We ran HSE06 on trigonal C4 Nb1 Si1 V2 (P3m1) and found that its min. optical phonon freq. at Γ (imag. as negative) is 92.11 cm-1.
When CdSiP2 (I-42d) is calculated with PBEsol, the min. optical phonon freq. at Γ (imag. as negative) is 64.15 cm-1, the average κ_L at room temperature is 12.02 W/m-K, the lattice thermal conductivity perpendicular to the c axis at room temperature is 12.40 W/m-K, the c-axis lattice thermal conductivity at room temperature is 11.25 W/m-K and the orientation-averaged phonon thermal conductivity at room temperature for isotopically pure material is 12.38 W/m-K. In the lab, it shows a thermal conductivity of 13.6 W/(m K) (295 K) and a thermal conductivity of 13.6 W/(m K) (chalcopyrite, single crystal).
We ran SCAN on delta-Pd2Al3 (+2% biaxial strain in the (11-20) plane) and found that its atomic volume is 16.0 Å³/atom.
When ScIn2AlN4 (Pmm2) is calculated with HSE06, the computed E_g (direct) is 2.486 eV.
When orthorhombic Ag1 Na1 Rb2 Te4 Ti1 (C222) is calculated with HLE17, the computed energy gap is 1.18 eV.
When tetragonal Al1 Au5 Cd1 (P4/mmm) is calculated with PET-OMat-S (machine-learned potential), the formation energy is -0.24 eV per atom.
We ran r2SCAN+D3(BJ) on triclinic Ge1 S3 Se1 Si1 (P1) and found that its maximum zone-centre vibrational frequency of the computational cell is 557.2 cm-1 and its ΔH_mix relative to Si2S3Se (Cm) and Ge2S3Se (Cm) is 5.843 meV atom⁻¹.
When LaTaO4 (Cmc21) (-1.5% biaxial strain in the (100) plane) is calculated with r2SCAN+SOC, the atomic volume is 13.4 Å³/atom. As measured, unstrained LaTaO4 (Cmc21) has a volume of 13.70 Å³/atom (diffraction).
When SrCaMgPAs (Cmc21) is calculated with PBE0, the computed energy gap is 2.49 eV.
We ran SevenNet-l3i5 (machine-learned potential) on tetragonal Rh1 W4 (I4/m) and found that its bulk modulus K is 276 GPa.
When trigonal S3 Se2 Te1 Zr3 (P3m1) (-2.4% biaxial strain in the (0001) plane) is calculated with r2SCAN+D3(BJ), the min. optical phonon freq. at Γ (imag. as negative) is 22.18 cm-1.
When trigonal Ge1 S2 Sn1 Te2 (P3m1) (on the lattice of TiSnS2Te2) is calculated with HSE06+D3(BJ), the density of states N(E) averaged over approximately E_F ± 0.2 eV is 0.241 states/eV per atom.
We ran PET-OMat-S (machine-learned potential) on CuAu-ordered GaAlAs2 (P-4m2) (-1.5% biaxial strain in the (100) plane) and found that its atomic volume is 23.2 Å³/atom.
We ran PET-MAD-S 1.6 (machine-learned potential) on cubic Ir2 Na1 (Fd-3m) and found that its polycrystalline shear modulus in the Voigt-Reuss-Hill approximation is 46.11 GPa, its isotropic Young's modulus in the Voigt–Reuss–Hill (VRH) scheme is 125.4 GPa, its elastic stiffness constant C11 is 189.3 GPa, its elastic stiffness constant C12 is 129.2 GPa, its elastic stiffness constant C44 is 61.47 GPa and its Hill-averaged Poisson ratio is 0.360.
We ran HSE06 on V2Mo (P-3m1) (remark: doubtful: it includes the strain energy of another functional's geometry) and found that its formation energy is -0.11 eV per atom.
We ran PBEsol on orthorhombic Co2 Fe1 Mn3 Ni2 (C222) (remark: doubtful) and found that its formation energy is -0.03 eV per atom.
We ran optB88-vdW on tetragonal Al1 Cu1 Mg1 S4 Zn1 (I-4) and found that its atomic volume is 20.2 Å³/atom.
We ran PBEsol on rhombohedral Al2 As1 P1 (R-3m) (remark: doubtful) and found that its one-third of the trace of the high-frequency dielectric tensor is 13.53, its average κ_L at room temperature is 31.66 W/m-K, its lattice thermal conductivity perpendicular to the c axis at room temperature is 37.60 W/m-K, its c-axis lattice thermal conductivity at room temperature is 19.78 W/m-K, its orientation-averaged phonon thermal conductivity at room temperature for isotopically pure material is 31.66 W/m-K and its n_avg (long-wavelength limit, mean over directions) is 3.679.
When η-Ti3N2 (R-3m) (at 10 GPa) is calculated with mBEEF, the atomic volume is 10.6 Å³/atom.
When tetragonal As2 Sc1 Ti2 Zr1 (I4mm) is calculated with LDA, the computed energy gap is 0.00 eV.
We ran HSE06 on Ga4SiGeSe2 (I-4) and found that its formation energy is -0.33 eV per atom.
When cubic Ag1 Al2 Pd1 (Fm-3m) is calculated with revTPSS, the formation energy is -0.46 eV per atom.
We ran PET-OMAD-S (machine-learned potential) on cubic Na3 O3 Y1 (Pm-3m) (remark: without LO-TO splitting) and found that its highest phonon wavenumber at q = 0 (without LO–TO splitting) is 388 cm-1.
When cubic Cd1 F6 Tl2 Zn1 (Fm-3m) (on the lattice of Cs2CdZnF6) is calculated with GW (G0W0 from PBE), the computed E_g (direct) is 6.341 eV.